Within DFT (PBEsol), cubic GaSb (on the lattice of AlSb) is found to have an average nearest-neighbour interatomic distance of 2.671 angstrom and a mean Ga-site bond distance (CN = 4) of 2.671 angstrom.

Within DFT-LDA, tetragonal Mg<sub>2</sub>CdZnO<sub>4</sub> in P4/mmm, No. 123 (remark: without LO-TO splitting) is found to have a highest Γ-point phonon frequency of 587 cm^-1.

tetragonal BaFe<sub>2</sub>P<sub>2</sub> in I4/mmm, No. 139 was studied in SevenNet-0 (machine-learned potential), where its atomic volume equals 18.0 Å³ per atom. Experiment gives it a volume of 18.35 Å³/atom (diffraction).

MnP-type PtGe in Pnma, No. 62 (+0.8% biaxial strain in the (001) plane) was studied in DFT (PBEsol), where its atomic volume equals 16.3 Å³ per atom. When unstrained PtGe (Pnma) is measured, the volume is 16.08 Å³/atom (diffraction).

Within DFT (PBE), CdAlTlTe4 in I-4 (on the lattice of CdAlInTe4) (remark: doubtful) is found to have a conduction-band effective mass of 0.36 m_0.

orthorhombic HfGeTi<sub>2</sub>Se<sub>8</sub> in Pmm2, No. 25 was studied in r²SCAN+rVV10, where its electronic DOS in a window of about ±0.4 eV centered on the Fermi energy equals 0.219 states/eV per atom.

Within PW91+SOC, trigonal MgGeN<sub>2</sub> in P3m1, No. 156 (remark: doubtful: the gap is so narrow that the bands may be inverted) is found to have a conduction-band effective mass of 0.12 m_0.

monoclinic Al<sub>2</sub>NAs in Cm, No. 8 (on the lattice of Ga2NAs) was studied in DFT (PBEsol), where its electronic DOS in a window of about ±0.4 eV centered on the Fermi energy equals 0.065 states/eV per atom.

Within DFT (PBEsol), rhombohedral In<sub>2</sub>GaAlS<sub>6</sub> in R3, No. 146 is found to have a ρ<sub>calc</sub> of 4.376 g/cm³, an average nearest-neighbour interatomic distance of 2.444 angstrom, an a of 6.340 angstrom, a lattice constant c of 16.97 angstrom and an average distance from the S site to its first coordination shell of 2.480 angstrom.

tetragonal Hf<sub>3</sub>SnO<sub>8</sub> in P-4m2, No. 115 (at 2 GPa) was studied in DFT (PBEsol) (remark: doubtful), where its hole effective mass (harmonic mean over directions) equals 1.589 m_0.

cubic CuCl<sub>2</sub> in Fm-3m, No. 225 was studied in PBE+D3(BJ), where its enthalpy of formation equals -0.12 eV/atom. Measurements on CuCl2 (C2/m) find a formation enthalpy of -52.3 kcal/mol, or -0.756 eV/atom (298 K).

tetragonal In<sub>2</sub>BiF in P4/nmm, No. 129 was studied in DFT-LDA, where its electronic DOS in a window of about ±0.2 eV centered on the Fermi energy equals 0.273 states/eV per atom.

Within DFT (PBE), SrBa2F6 in P-3m1 is found to have a G<sub>Hill</sub> of 26.21 GPa, an isotropic Young's modulus in the Voigt–Reuss–Hill (VRH) scheme of 67.86 GPa, an elastic constant C<sub>11</sub> of 87.97 GPa, an elastic constant C<sub>12</sub> of 38.84 GPa and an elastic constant C<sub>13</sub> of 37.71 GPa.

Within r2SCAN meta-GGA, tetragonal Si<sub>3</sub>C in P-4m2, No. 115 (+2.4% biaxial strain in the (001) plane) is found to have an a of 3.510 angstrom, a lattice constant c of 4.925 angstrom, a ρ<sub>calc</sub> of 2.635 g/cm³, an average nearest-neighbour interatomic distance of 2.087 angstrom, a shortest center-to-vertex distance in the Si coordination polyhedron of 2.023 angstrom and a maximum distance from Si to its first-shell neighbors of 2.280 angstrom.

Within DFT (PBEsol), a 2D sheet of MoSSe (+1% biaxial strain in its plane) (remark: doubtful) is found to have an EA of 3.93 eV.

triclinic Sc<sub>2</sub>InGaO<sub>6</sub> in P1, No. 1 (P1 order with 50% unlike pairs) was studied in HSE06 hybrid DFT (remark: doubtful: it includes the strain energy of another functional's geometry), where its energy per atom referenced to the Cm-ordered phase with 29% unlike pairs equals -4.929 meV per atom.

orthorhombic Co<sub>4</sub>HfZrNi<sub>4</sub> in Cmmm, No. 65 was studied in DFT (PBEsol), where its electronic DOS in a window of about ±0.2 eV centered on the Fermi energy equals 1.017 states/eV per atom, its spin polarisation of the electronic states near the Fermi level equals -51.59 % and its largest on-site spin moment equals 1.496 μB.

h-BN in P6<sub>3</sub>/mmc, No. 194 (-2% uniaxial strain along [1-100]) was studied in GW (G₀W₀@PBE), where its calculated electronic band gap equals 5.15 eV. Experiment gives unstrained BN (hexagonal layered, P63/mmc) a band gap of 6.08 eV (two-photon excitation spectroscopy).

Within DFT (PBEsol), a 2D sheet of NiBr<sub>2</sub> is found to have a magnetic moment per atom of 0.67 μB/atom.

Within DFT (PBEsol), MnAl in Pm-3m is found to have a magnetic moment per atom of 0.92 μB/atom.

hexagonal LaPt<sub>3</sub>Ga<sub>2</sub> in P6/mmm, No. 191 (+2% biaxial strain in the (0001) plane) was studied in r2SCAN meta-GGA, where its a equals 5.748 angstrom, its lattice constant c equals 3.936 angstrom, its ρ<sub>calc</sub> equals 12.73 g/cm³, its average nearest-neighbour interatomic distance equals 2.698 angstrom, its shortest center-to-vertex distance in the Pt coordination polyhedron equals 2.574 angstrom and its maximum distance from Pt to its first-shell neighbors equals 2.874 angstrom.

rhombohedral ScNbC<sub>2</sub> in R-3m, No. 166 (-3% biaxial strain in the (11-20) plane, other dimensions held) was studied in DFT (PBEsol), where its average nearest-neighbour interatomic distance equals 2.173 angstrom, its shortest center-to-vertex distance in the Sc coordination polyhedron equals 2.220 angstrom and its maximum distance from Sc to its first-shell neighbors equals 2.256 angstrom.

A sheet of ZnAu2SiS4 was studied in DFT (PBEsol), where its EA equals 3.48 eV.

Within PBE+D3(BJ), CuInO2 in P4mm is found to have an electronic DOS in a window of about ±0.2 eV centered on the Fermi energy of 0.311 states/eV per atom and a mean Fermi speed of 5.595 10⁵ m/s.